Mg6TeS5 (Cm) by DFT (LDA) (remark: doubtful: it includes the strain energy of another functional's geometry) => energy of formation -1.28 eV/atom
Ta2Ti2VN5 (P-6m2) by PET-OMat-S (machine-learned potential) (remark: without LO-TO splitting) => top optical phonon 634 cm-1
MoSnO4 (P213), -1.5% biaxial strain in the (001) plane by DFT (r2SCAN) => computed band gap 3.14 eV
GaAl2N3 (I4/mmm), at 5 GPa by DFT (PBEsol) (remark: without LO-TO splitting) => top optical phonon 725 cm-1
MoNiCu2 (P4mm) by DFT (PBEsol) => phonon-limited resistivity at 300 K 17.8 μΩ cm
CdB2SiO6 (R-3) by DFT (PBEsol) => lowest optical phonon at the zone centre (negative if imaginary) 150.7 cm⁻¹, mean electronic relative permittivity 3.513, long-wavelength refractive index (mean over directions) 1.874, birefringence (extraordinary less ordinary index) -0.101
PSeCl (P3m1), in the unit cell of AsSeCl by PET-OMat-S+D3(BJ) (machine-learned potential) (remark: without LO-TO splitting) => top optical phonon 355 cm-1
CdHOF (Pmn21) by DFT (r2SCAN) => mean electronic relative permittivity 2.884, long-wavelength refractive index (mean over directions) 1.698
YB2 (I4/mmm) by DFT (r2SCAN) => volume 15.8 Å³/atom; vs observed: YB2 (P6/mmm): volume 11.98 Å³/atom (diffraction)
Ca2AgO6I (R3), +1.5% uniaxial strain parallel to [1-100] by DFT (PBEsol) => lowest optical phonon at the zone centre (negative if imaginary) 57.54 cm⁻¹, mean electronic relative permittivity 3.943, long-wavelength refractive index (mean over directions) 1.986
Ti2SbP (P63/mmc), in the unit cell of Zr2SbP by DFT (PBEsol) (remark: doubtful) => phonon-limited resistivity at 300 K 55.5 μΩ cm
InCuSnS3 (P21/m) by HSEsol => computed smallest direct gap 1.526 eV
Au2CdSnSeTe3 (Cm) by AM05 => energy of formation -0.15 eV/atom
Ba2HFI2 (P-4m2), in the unit cell of Ba2HFBr2 by vdW-DF2 => computed smallest direct gap 3.681 eV
BeZn2S3 (Imm2) by r²SCAN+D3(BJ)-ATM => energy of formation -1.10 eV/atom
TiWGeSi3 (C2) by DFT (LDA) => computed band gap 0.00 eV